Ni<sub>6</sub>SiAs in Cmcm by linear response in r2SCAN -> electron-phonon coupling constant 0.27
Pd<sub>2</sub>SeS in P4<sub>2</sub> by r2SCAN+rVV10 -> magnetic moment per atom 0.0 Bohr magnetons per atom
Tb<sub>3</sub>Co<sub>2</sub>Zn<sub>3</sub> in Cmcm, wavelength: 633, thickness: 10 by r2SCAN meta-GGA -> yellowness (b*) 4, chroma in the L*a*b* color space 4, solar absorptance α<sub>s</sub> (flat surface) 40 %, visible light transmittance of a film 10 nm thick 24 %, width of the hyperbolic energy window 0.00 eV, difference in reflectivity between polarization directions at a wavelength of 633 nm 5 points
Bi<sub>2</sub>GeO<sub>5</sub> in Pnma by r2SCAN+rVV10 -> shear modulus G 40 GPa, Young's modulus 103 GPa
MgHg<sub>4</sub>Te<sub>5</sub> in I-4 by r2SCAN with the gap of HSE06, with independent particles -> max. principal optical refractive index extrapolated to zero photon energy 3.22, oscillator energy in the single-oscillator model of refractive index dispersion 2.0 eV
K2LiGaF6 in Fm-3m, temperature: 300 by Boltzmann equation in PET-MAD, on a structure that the potential relaxed and DFT didn't -> direction-averaged lattice thermal conductivity at 300 K from the phonon BTE with a machine-learning interatomic potential 2.43 W/mK, κ<sub>L</sub> along the highest-κ<sub>L</sub> direction (BTE, MLIP, 300 K) 2.43 W/mK, κ<sub>L</sub> along the lowest-κ direction at 300 K (MLIP, BTE) 2.43 W/mK, κ<sub>ph</sub> anisotropy ratio (max/min, 300 K, MLFF + BTE) 1.00, directionally averaged lattice thermal conductivity κ<sub>L</sub> of the isotopically pure crystal at 300 K from the phonon BTE with an ML potential 2.43 W/mK, average phonon linewidth as a percentage of frequency at 300 K from a BTE calculation with a machine learning potential (MLP) 4.75 %
NaCd<sub>3</sub>O<sub>4</sub> in Cmmm, (2 0 1) surface plane by r2SCAN meta-GGA -> work function Φ 5.1 eV
RbSm<sub>2</sub>CuS<sub>4</sub> in Cmcm by HSE06 with independent particles -> electronic dielectric constant ε<sub>∞</sub> (HSE06, IPA) 5.37, HSE06 absorption coefficient at 248 nm 58.92 per μm
Na2Sr6Ir in Fm-3m by r2SCAN meta-GGA (remark: the magnetic order is undecided) -> magnetic moment per atom 0.0 Bohr magnetons per atom
SrRhBe in P4/nmm by r2SCAN with the coupling to phonons -> γ (r2SCAN, with SOC correction if any) 3.53 mJ/(mol K²)
SrLaFeO<sub>4</sub> in I4mm, (0 0 1) surface plane by r2SCAN meta-GGA (remark: may be polar) -> specific surface energy 1.0 J m-2
BeAl2SiN4 in Pc, (010) surface by r2SCAN+rVV10 -> ionization potential (IP) 5.8 eV
InP by phonons at Γ and the response to a field (r2SCAN+rVV10) -> static dielectric constant ε<sub>s</sub> (AMSET input) 12.5, effective polar optical phonon energy ħω_po 42 meV
AgOCN in P2<sub>1</sub>/m by optB86b-vdW -> mean atomic volume 15 Å^3/atom; vs expt.: volume 14.89 Å³/atom (diffraction)
Tl<sub>2</sub>Cu<sub>2</sub>SnTe<sub>4</sub> in Ibam, (1 1 2) surface plane by r2SCAN+rVV10 -> specific surface energy 0.3 J m-2
Mn<sub>3</sub>WO<sub>6</sub> in R-3 by r2SCAN+U -> wavenumber of the softest optical phonon 75 cm^-1
Ag<sub>3</sub>In<sub>2</sub> in P-3m1 by r2SCAN meta-GGA -> bulk modulus K 75 GPa
Ca2TiRuO6 in P21/c by r2SCAN meta-GGA -> bulk modulus K 193 GPa
Cd<sub>2</sub>Si<sub>2</sub>AsP<sub>3</sub> in C2 by r2SCAN meta-GGA -> ion-clamped dielectric constant (r²SCAN) 10.01
Sc2SnP in P63/mmc by r2SCAN meta-GGA -> magnetic moment per atom 0.0 Bohr magnetons per atom
CaY2O4 in Fd-3m, temperature: 600 by HSE06 hybrid DFT -> HSE06 κ<sub>ph</sub>(600 K) along the crystallographic c axis from the Peierls–Boltzmann equation 7.49 W/mK
CrFeP in Pnma by r2SCAN meta-GGA -> bulk modulus K 183 GPa
LaOBr in P4/nmm by r2SCAN meta-GGA -> mean atomic volume 22 Å^3/atom; vs expt.: volume 21.31 Å³/atom (diffraction)
CsLaSe<sub>2</sub> in R-3m by r2SCAN meta-GGA -> magnetic moment per atom 0.0 Bohr magnetons per atom
Mg<sub>6</sub>MnO<sub>8</sub> in Fm-3m by r2SCAN+U -> E<sub>form</sub> -2.9 eV atom⁻¹
K<sub>3</sub>BaNb<sub>4</sub>O<sub>12</sub> in Im-3m, (2 1 1) surface plane by r2SCAN+rVV10 -> specific surface energy 1.2 J m-2
Cu<sub>2</sub>GeTeS<sub>2</sub> in Cc by r2SCAN+rVV10 -> volumetric mass density 5.26 g cm⁻³, E<sub>hull</sub> (compound itself excluded from the hull) 63 meV atom⁻¹, cohesive energy per atom 3.76 eV atom⁻¹
Cs2Pd2Sn in Immm by r2SCAN+rVV10 -> cohesive energy per atom 2.95 eV atom⁻¹
VMnCoGa in P-43m by r2SCAN, with independent particles -> imaginary refractive index k of the film at 365 nm 3.44, n (film, λ = 365 nm) 3.09
Cu<sub>2</sub>ZnSiSe<sub>4</sub> in Pmn2<sub>1</sub> by r2SCAN with the gap of HSE06, with independent particles -> n<sub>max</sub> at 1550 nm 2.76
Ag<sub>2</sub>HgSe<sub>2</sub> in P2<sub>1</sub>/c by r2SCAN+rVV10 -> volumetric mass density 8.49 g cm⁻³, E<sub>hull</sub> (compound itself excluded from the hull) 10 meV atom⁻¹, cohesive energy per atom 2.66 eV atom⁻¹
Ca2BiO2(AsO4) in Cmc21 by r2SCAN+rVV10 -> mean atomic volume 14 Å^3/atom; vs expt.: volume 14.75 Å³/atom (diffraction)